compound; symmetry; theory; remark; result; measured
Ni9O10; Pmmm; r²SCAN+U; -; mean atomic volume 9.4 Å³ per atom; -
NaAl3V2O9; P-3; DFT-r2SCAN; the magnetic order is undecided; "largest atom-resolved magnetic moment 1.44 μ_B; net magnetization 0.16 T"; -
NaCoF3; Pnma; r²SCAN+U; -; mean atomic volume 11.7 Å³ per atom; volume 11.83 Å³/atom (293 K, diffraction)
Pd6In2B; Fm-3m; the RPA on formation and cohesion (on PBEsol's orbitals); from fcc In; formation energy E_f at the RPA level -0.55 eV/atom; -
Bi2CoHfO6; P21/c; DFT-r2SCAN; -; mean atomic volume 12.9 Å³ per atom; -
Sn2OI2; Ibam; DFT-HSE06; -; theoretical band gap 2.14 eV; -
ZrNb2I6; P-1; r²SCAN+D4; -; theoretical band gap 0.68 eV; -
NdCu2Si2; I4/mmm; DFT-r2SCAN; -; "volumetric mass density 6.65 g/cm3; decomposition energy ΔEd (compound minus competing phases) -98 meV per atom; electronic DOS g(EF) 0.24 per eV per atom"; -
Sm3Lu3MoTe2; P-62m; DFT-r2SCAN; -; "volumetric mass density 8.81 g/cm3; decomposition energy ΔEd (compound minus competing phases) 30 meV per atom; electronic DOS g(EF) 0.74 per eV per atom"; -
TlSbSe2; P4/mmm; DFT-HSE06; -; theoretical band gap 0.00 eV; TlSbSe2 (monoclinic, P21): band gap 0.82 eV (single crystal)
InSiSe3; R-3; DFT-HSE06; -; theoretical lowest direct bandgap 2.11 eV; -
Li2CoO3; C2/m; r²SCAN+U; -; "volumetric mass density 4.20 g/cm3; decomposition energy ΔEd (compound minus competing phases) -10 meV per atom"; -
VSbO3; R-3; r²SCAN+rVV10; -; E_form -2.07 eV/atom; -
La2HfO5; Cmcm; DFT-PBE; -; E_form -3.25 eV/atom; -
Ba6Pb2AsH; Fm-3m; r²SCAN+rVV10; -; E_form -0.73 eV/atom; -
Cs2CuO2; Ibam; r²SCAN+rVV10; -; magnetization M 0.00 μ_B/atom; -
Cs4FeO4; I-4; DFT-PBE; -; magnetization M 0.00 μ_B/atom; -
ScCo4Pd; P-6m2; DFT-r2SCAN; -; magnetization M 1.10 μ_B/atom; -
ScMgB; P6_3/mmc; DFT-r2SCAN; -; magnetization M 0.12 μ_B/atom; -
Fe2OF3; C2/m; r²SCAN+U; -; "largest atom-resolved magnetic moment 3.90 μ_B; net magnetization 0.00 T; energy advantage of parallel spin alignment over the best alternative arrangement -68 meV per magnetic atom"; -
LiBa3Bi2; I4/mmm; DFT-r2SCAN; -; "volumetric mass density 5.96 g/cm3; decomposition energy ΔEd (compound minus competing phases) 22 meV per atom; crystal binding energy relative to isolated atoms 3.05 eV/atom; electronic DOS g(EF) 0.25 per eV per atom"; -
MgAgAu; P-3m1; DFT-r2SCAN; -; "rigidity modulus 22.1 GPa; Young modulus 61 GPa"; -
Ba2CuO2F2; I4/mmm; DFT-r2SCAN; -; mean atomic volume 16.8 Å³ per atom; -
La2LuYO6; P2_1/c; DFT-PBE; -; E_form -3.46 eV/atom; -
Mn3Cu3As2P; P-62m; DFT-r2SCAN; -; "decomposition energy ΔEd (compound minus competing phases) 51 meV per atom; electronic DOS g(EF) 0.15 per eV per atom"; -
NaIrF6; R-3; DFT-r2SCAN; -; "volumetric mass density 4.71 g/cm3; decomposition energy ΔEd (compound minus competing phases) -42 meV per atom; crystal binding energy relative to isolated atoms 3.76 eV/atom"; -
Mn3As2; Pmc2_1; DFT-r2SCAN; -; mean atomic volume 17.7 Å³ per atom; -
Li4PdCdGe2; P-4m2; DFT-r2SCAN; -; "volumetric mass density 5.40 g/cm3; decomposition energy ΔEd (compound minus competing phases) -2 meV per atom; crystal binding energy relative to isolated atoms 2.85 eV/atom; electronic DOS g(EF) 0.25 per eV per atom"; -
Rb3AuSn4; Pmmn; DFT-HSE06; -; theoretical band gap 0.95 eV; -
Eu2BeSi3; Imm2; DFT-r2SCAN; -; E_form -0.53 eV/atom; -
SrPd2P2; I4/mmm; DFT-r2SCAN; -; magnetization M 0.00 μ_B/atom; -
MgAl2P2; R-3m; DFT-r2SCAN; -; "volumetric mass density 2.38 g/cm3; decomposition energy ΔEd (compound minus competing phases) 112 meV per atom; crystal binding energy relative to isolated atoms 3.69 eV/atom"; -